Simulation summary

* Ba4Au2O7 (P21/c): r2SCAN+U computed band gap 1.9 eV
* Co2Ge2U (I4/mmm): r2SCAN, with independent particles film's extinction coefficient k at 365 nm 1.64, film's refractive index n at 365 nm 2.63
* Cu2GeS2Te (Cc), (010)-oriented surface: r2SCAN+rVV10 surface energy 0.5 J/m²
* Al3Hf2Ru (P6_3/mmc): r2SCAN meta-GGA (remark: the magnetic order is undecided) net moment 0.1 μB per atom
* AgInMg2S4 (Pmn2_1), temperature: 300: r2SCAN+rVV10 lattice thermal conductivity along c at 300 K by the Boltzmann equation in r2SCAN 2.16 W/(m K)
* GeNa3Te3 (P2_1/c), (010)-oriented surface: r2SCAN meta-GGA ionization potential 4.6 eV
* XA-type CoFe2Si, gap: HSE06: Meep, on r2SCAN mask's difference in best focus between two pitches 6.2 nm, contrast of the mask's dense lines 98.4 %
* AlGe3Hf2 (Amm2): r2SCAN meta-GGA density 9.40 g/cm³, energy above competing phases 51 meV/atom, cohesive energy 5.12 eV/atom, states at Fermi level 0.27 per eV per atom
* NiSn3Zr5 (P6_3/mcm): r2SCAN meta-GGA volume 21 Å³ per atom
* scandium zirconate (Sc4Zr3O12) (P-1): HSE06 hybrid DFT computed least direct gap 5.87 eV
* zinc-blende ZnSe: HSE06, on the structure from r2SCAN+rVV10 electronic permittivity in HSE06 6.02 [experiment: electronic permittivity = 5.9]
* Cl7Na3Sr2 (Cm), NM calculation: r2SCAN+rVV10 volume 24 Å³ per atom
* BaBi2Cd (I4/mmm), (105)-oriented surface: r2SCAN meta-GGA surface energy 0.4 J/m²
* In3Se4 (Fd-3m): r2SCAN meta-GGA bulk modulus 52 GPa
* Co9Si4Y (I4/mcm): r2SCAN, from the optical spectrum plasma energy of the free electrons 2.45 eV
* zinc sulfate (ZnSO4) (Cmcm): r2SCAN+U volume 11 Å³ per atom [experiment: ZnSO4 (Pnma): volume = 11.48 Å³/atom (diffraction)]
* gadolinium sesquichloride (Gd2Cl3) (C2/m), temperature: 300: DFT (PBEsol) (remark: without scattering by spins) lattice thermal conductivity in its best direction at 300 K by the Boltzmann equation in PBEsol 4.80 W/(m K), mean lattice thermal conductivity with one isotope of each element at 300 K by the Boltzmann equation in PBEsol 3.00 W/(m K), lattice thermal conductivity along a at 300 K by the Boltzmann equation in PBEsol 1.59 W/(m K), lattice thermal conductivity along b at 300 K by the Boltzmann equation in PBEsol 4.80 W/(m K), lattice thermal conductivity along c at 300 K by the Boltzmann equation in PBEsol 1.73 W/(m K)
* OZn2Zr4 (C2/m): r2SCAN meta-GGA spread of the superconducting gap over the Fermi surface in r2SCAN 47 %, coherence length without defects in r2SCAN 37 nm, London penetration depth without defects in r2SCAN 73 nm, product of λ and the phonons' mean square energy in r2SCAN 275 meV², logarithmic mean energy of the phonons that couple in r2SCAN 14.5 meV, depairing current density without defects 51 MA/cm²
* α-B2MnO4: r2SCAN+U density 4.00 g/cm³, energy above competing phases 20 meV/atom
* BiScO4 (Cmmm): r2SCAN meta-GGA computed Kane energy of the transition across the least direct gap 0.00 eV
* cesium silver antimony bromide double perovskite, (111)-oriented surface: r2SCAN+rVV10 ionization potential 5.4 eV
* BiGeTe3 (R-3), temperature: 600, bands: hse06, carriers: electrons, doping: 19: derived from AMSET without the carriers' screening of phonons (r2SCAN's bands fitted to HSE06's, with spin-orbit coupling), and from the phonons' Boltzmann equation (r2SCAN+rVV10) peak figure of merit with electrons at 600 K for the lattice scaled from 300 K 0.225
* As3Be2PSn2 (C2): strained cells' levels (r2SCAN, without spin-orbit coupling) electrons' deformation potential 1.3 eV
* B2 titanium aluminide (Pm-3m), (110)-oriented surface: r2SCAN meta-GGA surface energy 1.7 J/m²
* InN4Nb3 (Pm-3m): DFT (PBEsol) energy of formation -0.6 eV per atom
* AsLaP4 (P2_1/m): r2SCAN meta-GGA volume 23 Å³ per atom
* O12Sr4TiZr3 (P4/mmm): r2SCAN meta-GGA volume 14 Å³ per atom
* GeInTe (R-3m): HSE06 hybrid DFT least vertical distance from the electrons' band to the next, near its edge, in HSE06, up to 5 eV 1.59 eV
* TaGa3 (I4/mmm): r2SCAN, from the optical spectrum plasma energy of the free electrons 2.49 eV
* Cd6O8Rh (Fm-3m): HSE06 hybrid DFT computed band gap 0.9 eV
* GaMg2N4Sb (Pmn2_1): r2SCAN meta-GGA bulk modulus 143 GPa
* sodium metasilicate (Na2SiO3) (Cmc2_1): r2SCAN+rVV10 energy of formation -2.6 eV per atom [experiment: formation enthalpy = -363 kcal/mol (298 K)]